Hg1 Li2 Se1 Sn1 Te3 [Cm, No. 8] / r²SCAN (remark: without LO-TO splitting) / top zone-centre optical mode: 350 1/cm
Nb4Mo3Pt [Pmmm] / MACE-MPA-0 (machine-learned potential) (remark: without LO-TO splitting) / top zone-centre optical mode: 239 1/cm
NaCdIrH$_{6}$ (sodium cadmium iridium hydride) [F$\bar{4}$3m, No. 216], under 7.5 GPa pressure / r²SCAN (remark: without LO-TO splitting) / top zone-centre optical mode: 2188 1/cm
La$_{6}$CoO$_{12}$ (lanthanum cobalt oxide) [R$\bar{3}$, No. 148] / r²SCAN (remark: without LO-TO splitting) / top zone-centre optical mode: 558 1/cm
Mo-Pt compound MoPt$_{3}$ [P6$_{3}$/mmc, No. 194] / PBEsol (remark: without LO-TO splitting) / top zone-centre optical mode: 211 1/cm
thortveitite-type indium pyrosilicate, +1% [001] uniaxial strain / r²SCAN (remark: without LO-TO splitting) / top zone-centre optical mode: 1150 1/cm [lab value: unstrained In2Si2O7 (C2/m): highest zone-centre phonon = 1175 cm⁻¹ (infrared spectroscopy)]
Be1 P2 Si1 [Pna2$_{1}$, No. 33] / HISS (remark: without LO-TO splitting) / top zone-centre optical mode: 613 1/cm
BaZn$_{2}$O$_{3}$ (barium zinc oxide) [Immm, No. 71] / MACE-MPA-0 (machine-learned potential) (remark: without LO-TO splitting) / top zone-centre optical mode: 481 1/cm
La1 Li1 Pb1 Se1 Te2 [Cmcm, No. 63] / PBEsol (remark: without LO-TO splitting) / top zone-centre optical mode: 342 1/cm
Hf1 S1 Se1 [P3m1, No. 156], (0001) in-plane biaxial strain of -2.4%, no out-of-plane cell relaxation / r2SCAN+D3(BJ) (remark: without LO-TO splitting) / top zone-centre optical mode: 340 1/cm
Ti$_{3}$NbGa$_{2}$N$_{2}$ (titanium niobium gallium nitride) [P3m1, No. 156] / SevenNet-0 (machine-learned potential) (remark: without LO-TO splitting) / top zone-centre optical mode: 549 1/cm
H1 I1 Te1 Ti1 [R3m, No. 160] / rVV10 (remark: without LO-TO splitting) / top zone-centre optical mode: 838 1/cm
AuBiS$_{2}$ (gold bismuth sulfide) [R$\bar{3}$m, No. 166], (0001) in-plane biaxial strain of -0.75% / r²SCAN (remark: without LO-TO splitting) / top zone-centre optical mode: 392 1/cm
lithium indium ditelluride (LiInTe$_{2}$) [P$\bar{3}$m1, No. 164], -0.75% [11$\bar{2}$0] uniaxial strain / r²SCAN (remark: without LO-TO splitting) / top zone-centre optical mode: 236 1/cm
Ba-Au-Sn compound Ba$_{2}$Au$_{2}$Sn [Immm, No. 71], (100) in-plane biaxial strain of +3% / MACE-MPA-0 (machine-learned potential) (remark: without LO-TO splitting) / top zone-centre optical mode: 79 1/cm
Sn$_{7}$C (tin carbide) [P$\bar{4}$3m, No. 215] / GFN1-xTB (tight binding) (remark: without LO-TO splitting) / top zone-centre optical mode: 484 1/cm
Ti3Sn [Pm-3n] / HSE06 (remark: without LO-TO splitting) / top zone-centre optical mode: 348 1/cm
Ti-Ta-Nb-Al compound TiTaNbAl$_{9}$ [Fmm2, No. 42] / PBEsol (remark: without LO-TO splitting) / top zone-centre optical mode: 382 1/cm
Al3 As2 In1 Sb2 [Amm2, No. 38] / PBEsol (remark: without LO-TO splitting) / top zone-centre optical mode: 338 1/cm
V3Cu4 [P6/mmm] / PET-MAD-S 1.6 (machine-learned potential) (remark: without LO-TO splitting) / top zone-centre optical mode: 341 1/cm
Se2 Te1 Zn3 [P3m1, No. 156] / PBEsol (remark: without LO-TO splitting) / top zone-centre optical mode: 228 1/cm
TlSe-type InGaTe$_{2}$ [I4/mcm, No. 140] / vdW-DF3-opt1 (remark: without LO-TO splitting) / top zone-centre optical mode: 217 1/cm
NaHg$_{2}$GaS$_{4}$ (sodium mercury gallium sulfide) [I$\bar{4}$2m, No. 121] / r²SCAN (remark: without LO-TO splitting) / top zone-centre optical mode: 348 1/cm
BeZn3Te4 [P-43m], +1.5% biaxial strain in the (111) plane, other dimensions held / r²SCAN (remark: without LO-TO splitting) / top zone-centre optical mode: 399 1/cm
Nb-Ru-Fe compound NbRuFe$_{4}$ [F$\bar{4}$3m, No. 216] / PBEsol (remark: without LO-TO splitting) / top zone-centre optical mode: 390 1/cm
Ge1 Mo1 Si3 W1 [Amm2, No. 38] / PBEsol (remark: without LO-TO splitting) / top zone-centre optical mode: 415 1/cm
Ba-Sr-Bi compound BaSr$_{2}$Bi$_{2}$ [P$\bar{3}$m1, No. 164] / r²SCAN (remark: without LO-TO splitting) / top zone-centre optical mode: 122 1/cm
Ge1 O8 Si1 Zr2 [I$\bar{4}$m2, No. 119], (110) in-plane biaxial strain of -1% / PBEsol (remark: without LO-TO splitting) / top zone-centre optical mode: 971 1/cm
PSN (Pb$_{2}$ScNbO$_{6}$) [R$\bar{3}$, No. 148] / r²SCAN (remark: without LO-TO splitting) / top zone-centre optical mode: 796 1/cm
Sr-Cu compound SrCu [R$\bar{3}$m, No. 166] / optB88-vdW (remark: without LO-TO splitting) / top zone-centre optical mode: 183 1/cm
Ti4ZnInP2 [P-6m2] / PBEsol (remark: without LO-TO splitting) / top zone-centre optical mode: 435 1/cm
Cl1 O2 Rb1 [C2/c, No. 15] / HSE06 (remark: without LO-TO splitting) / top zone-centre optical mode: 901 1/cm